## rhombohedral TiF3 (space group R-3c)
PBE results
net magnetic moment μ: 0.2 μB/atom

## alpha-La2S3
MS2 results
longitudinal velocity of sound: 4.96 km/s
shear sound velocity: 2.67 km/s
Debye temperature (ΘD): 304 K
experimental value: Debye temperature 317 K (α)

## α-NaVO3 (space group C2/c, No. 15)
r2SCANh results
calculated minimum vertical gap between the valence and conduction bands: 4.62 eV
experimental value: band gap 3.1 eV (powder, 295 K, diffuse reflectance)

## beta-HfB2O5
B3LYP results
calculated energy gap: 6.5 eV

## orthorhombic K4Nb2S11 (space group Pca21, No. 29)
optB86b-vdW results
unit-cell parameter a: 13.105 angstrom
unit-cell parameter b: 7.411 angstrom
unit cell dimension c: 17.822 angstrom
experimental value: a = 13.107, b = 7.471, c = 17.966 Å (293 K, diffraction, on the paper's own axes)

## alpha-VIr
revPBE+D3 results
unit-cell parameter a: 5.733 angstrom
unit-cell parameter b: 6.645 angstrom
unit cell dimension c: 2.769 angstrom
experimental value: a = 5.791, b = 6.756, c = 2.796 Å (diffraction, on the paper's own axes)

## α-InCl, after r2SCAN+rVV10 structural relaxation
G₀W₀@r2SCAN results
calculated minimum vertical gap between the valence and conduction bands: 3.26 eV

## kagome Fe3Sn2 (space group R-3m, No. 166)
LDA results
unit-cell parameter a: 5.190 angstrom
unit cell dimension c: 19.095 angstrom
experimental value: a = 5.344, c = 19.845 Å (rhombohedral)

## orthorhombic CaBi2 (space group Cmcm, No. 63)
HSEsol results
mean atomic volume: 30 Å^3/atom
experimental value: volume 30.82 Å³/atom (diffraction)

## α-MnSO4
PBE0 results
mean atomic volume: 12 Å^3/atom
experimental value: volume 12.09 Å³/atom (diffraction)

## perovskite KCuF3 (space group I4/mcm, No. 140)
HSE06+D3 results
enthalpy of formation: -2.3 eV per atom

## CdCl2-type MnCl2
r2SCAN0 results
calculated energy gap: 6.1 eV

## monoclinic HfO2 (space group P21/c)
r2SCANh results
calculated minimum vertical gap between the valence and conduction bands: 5.56 eV
experimental value: smallest direct gap 5.61 eV (monoclinic, powder, 300 K, diffuse reflectance)

## MoI2 (space group Cmce)
PBE results
remark: it relaxed far from the starting structure
enthalpy of formation: -0.4 eV per atom
experimental value: formation enthalpy -105 kJ/mol

## rhombohedral Na2Ta4O11 (space group R-3c, No. 167)
vdW-DF2 results
mean atomic volume: 13 Å^3/atom
experimental value: volume 11.92 Å³/atom (293 K, diffraction)

## anti-NiAs-type CrH
PBE+D3 results
enthalpy of formation: -0.1 eV per atom
experimental value: formation enthalpy -6 kJ/mol (298 to 423 K)

## monoclinic H4B2O4 (space group P21/c, No. 14)
PBEsol results
enthalpy of formation: -1.4 eV per atom
experimental value: H4B2O4 (phase not stated): formation enthalpy -1410 kJ/mol (single crystal, 298.15 K, solution reaction calorimetry)

## monoclinic BaSm2Ti4O12 (space group Pm, No. 6), after r2SCAN+rVV10 structural relaxation
r2SCAN results
remark: of the electrons alone, at long wavelengths
refractive index: 2.35
linear birefringence: 0.0632

## cubic TmPt2 (space group Fd-3m, No. 227)
B3LYP results
enthalpy of formation: -1.3 eV per atom

## ZnSe
PBE+D3 results
optical permittivity ε_opt: 7.25
experimental value: electronic permittivity 5.7

## monoclinic GeP (space group C2/m, No. 12)
r2SCAN+D3 results
enthalpy of formation: 0.0 eV per atom
experimental value: formation enthalpy -21 kJ/mol (298.15 K)

## orthorhombic TiOCl (space group Pmmn, No. 59)
LDA results
m_spin(Ti): 0.00 Bohr magnetons

## pyrite-type RuS2 (space group Pa-3)
PBE results
unit-cell parameter a: 5.649 angstrom
experimental value: a = 5.6 Å (pyrite, 298 K, X-ray diffraction)

## dimorphite (As4S3)
BLYP results
remark: it relaxed far from the starting structure; from a calculation that gave no moduli
single-crystal elastic constant C11: 0.0 GPa
single-crystal elastic constant C12: 0.0 GPa
single-crystal elastic constant C13: 0.0 GPa
single-crystal elastic constant C33: 0.0 GPa
single-crystal elastic constant C44: 0.0 GPa
single-crystal elastic constant C66: 0.0 GPa

## wurtzite InN (space group P63mc)
HSE06+D3 results
highest Γ-point phonon frequency including LO-TO splitting: 632 1/cm
experimental value: zone-centre LO phonon 73 meV (wurtzite, 298 K)

## rock-salt LiBr (space group Fm-3m)
HSE06+D3 results
G_iso: 22.8 GPa
effective isotropic Young modulus Y: 55.3 GPa
polycrystalline Poisson's ratio ν: 0.212
single-crystal elastic constant C11: 60.4 GPa
single-crystal elastic constant C12: 17.8 GPa
single-crystal elastic constant C13: 17.8 GPa
experimental value: shear modulus 15.02 GPa (NaCl structure, polycrystal, 298 K, Voigt-Reuss-Hill average of single-crystal constants, from single-crystal elastic constants), Young's modulus 37.67 GPa (NaCl structure, polycrystal, 298 K, Voigt-Reuss-Hill average of single-crystal constants, from single-crystal elastic constants), Poisson's ratio 0.259 (rock salt, 300 K, Hill average of single-crystal elastic constants, ultrasonic pulse), C11 39.4 GPa (rocksalt), C12 18.8 GPa (single crystal, 298 K)

## Rh
revTPSS results
unit-cell parameter a: 3.783 angstrom
experimental value: a = 3.803 Å (fcc)

## delafossite CuFeO2 (space group R-3m, No. 166)
r2SCAN+U results
remark: in its own antiferromagnetic order
net magnetic moment μ: 0.0 μB/atom
experimental value: saturation moment per atom 1.25 μB (delafossite, rhombohedral, powder, in a saturating field, 8 K, pulsed-field magnetization)

## Cs2ZnGe3Se8 (space group P212121)
r2SCAN+D4 results
enthalpy of formation: -0.8 eV per atom

## thenardite (Na2SO4) (space group Fddd, No. 70)
revPBE results
mean atomic volume: 14 Å^3/atom
experimental value: volume 12.67 Å³/atom (diffraction)

## trigonal Pd2In3 (space group P-3m1, No. 164)
rev-vdW-DF2 results
enthalpy of formation: -0.5 eV per atom
experimental value: formation enthalpy -285 kJ/mol (at 300 K, by direct drop calorimetry)

## orthorhombic Bi2S3
revTPSS results
G_iso: 20.5 GPa
effective isotropic Young modulus Y: 50.9 GPa
polycrystalline Poisson's ratio ν: 0.241
single-crystal elastic constant C11: 40.4 GPa
single-crystal elastic constant C12: 20.9 GPa
single-crystal elastic constant C13: 15.3 GPa
experimental value: Young's modulus 41.5 GPa